Crystal, Space group, System, Method, Remark, Result, experiment
Sr3PbS4, P4/mmm, -, PBEsol, -, average volume per atom 26 Å3/atom, -
TaVAl, Imma, -, WC, -, calculated VBM–CBM gap 0.0 eV, -
CrSn2, P6222, -, PBEsol+DMFT, not the ground state, long-time d-shell moment in the paramagnet (maximum over sites) 4.186 μB; largest instantaneous d-shell magnetic moment 4.297 μB, -
Ga2SbS4, I4/m, +0.8% isotropic strain within the (001) plane, MACE-MPA-0 (machine-learned potential), without LO-TO splitting, highest phonon wavenumber at q = 0 (without LO–TO splitting) 369 1/cm, -
Rb2VBr4I2, C2/m, -, PBEsol, -, magnetic moment per atom 0.1 Bohr magnetons per atom, -
Sc3AgAl2, P4/mmm, -, HISS, doubtful: it relaxed to a cell whose proportions differ from the given one's by over 8%, calculated VBM–CBM gap 0.0 eV, -
NaLaTe2, R3m, -, MS2, -, "calculated direct gap Eg,dir 2.107 eV", -
CsZnP, P63/mmc, -, MACE-MPA-0 (machine-learned potential), -, bulk modulus K 33 GPa, -
NaZnP, P-6m2, -, TASK, -, hole conductivity effective mass (directional harmonic mean) 0.281 m_e, -
Pt2CuZn, Fm-3m, -, HSEsol, -, average volume per atom 13 Å3/atom, -
ZnLaPtAu, R3m, -, LDA, doubtful: it includes the strain energy of another functional's geometry, enthalpy of formation -0.7 eV per atom, -
GaBP2, P-4m2, -1.6% [100] uniaxial strain, PET-OMat-S (machine-learned potential), -, average volume per atom 16 Å3/atom, -
Pb6HgS6Se, R3m, -, PBEsol, -, electron effective mass 0.20 m_e, -
Na2AsH, I4mm, -, r²SCAN, -, electron effective mass 0.20 m_e, -
Sr2PtZn, R3m, -, HSE06, -, calculated VBM–CBM gap 0.0 eV, -
In2Si2O7, C2/m, -, PBEsol, -, static dielectric constant ε0 10, -
ordered TaTe1.25Se0.75, Cm, -, r²SCAN+D3(BJ), -, mean interatomic distance between selenium and its 3 nearest neighbouring atoms 2.594 Å; mean interatomic distance between tellurium and its 3 nearest neighbouring atoms 2.787 Å, -
hafnium trialuminide, Pm-3m, under 12 GPa, LDA, without LO-TO splitting, highest phonon wavenumber at q = 0 (without LO–TO splitting) 375 1/cm, -
Cs2Sn2Cl5I, Amm2, -1% biaxial strain in the (001) plane, HSE06, -, average volume per atom 38 Å3/atom, -
anatase titania, -, +0.8% [001] uniaxial strain, PBEsol, without LO-TO splitting, highest phonon wavenumber at q = 0 (without LO–TO splitting) 622 1/cm, "unstrained TiO2 (anatase, I41/amd): highest zone-centre phonon 639 cm⁻¹ (powder, Raman)"
BaMgAl3, I-4m2, +1% [100] uniaxial strain, HSE06, -, calculated VBM–CBM gap 0.0 eV, -
strontium dialuminate, C2/c, +1% isotropic strain within the (001) plane, CHGNet 0.3.0+D3(BJ) (machine-learned potential), -, strain-induced change in total energy 1.357 meV per atom; direction-averaged in-plane stress σip (positive for tension) 1.606 GPa, -
Fe3Ti2Si, P-3m1, -, LDA, -, bulk modulus K 254 GPa, -
CsZnI3, Cmc21, at 1.5 GPa, HSE06, -, "calculated direct gap Eg,dir 4.015 eV", -
VHf2S2Se4, C2, -, HSE06, -, calculated VBM–CBM gap 0.0 eV, -
MoCuZn2, P4/mmm, -, PET-OMAD-S (machine-learned potential), -, softest optical mode frequency at q = 0 (negative if unstable) 108.8 1/cm, -
cesium strontium iodide, Cmcm, -, r²SCAN, -, softest optical mode frequency at q = 0 (negative if unstable) 26.83 1/cm; average electronic part of the relative permittivity 3.132; mean long-wavelength refractive index 1.770, -
GaAlPBi, Pmm2, -, HSE06, -, "calculated direct gap Eg,dir 0.335 eV; hole conductivity effective mass (directional harmonic mean) 0.094 m_e", -
BaAl2Si2, P-3m1, -, SCAN+rVV10, -, DOS near EF (about ±0.2 eV) 0.117 states/eV per atom, -
LiCd2GaS4, I-42m, +3% isotropic strain within the (001) plane, HSE03, without LO-TO splitting, highest phonon wavenumber at q = 0 (without LO–TO splitting) 337 1/cm, -
Sc2NS, R3m, -, PET-OMat-S (machine-learned potential), -, shear modulus (VRH average) 91.23 GPa; Hill Young's modulus EH 222.3 GPa; C11 244.6 GPa; C12 67.86 GPa; C13 67.29 GPa; C33 294.5 GPa, -
In6NP2As3, P3m1, -, GFN1-xTB (tight binding), -, average volume per atom 25 Å3/atom, -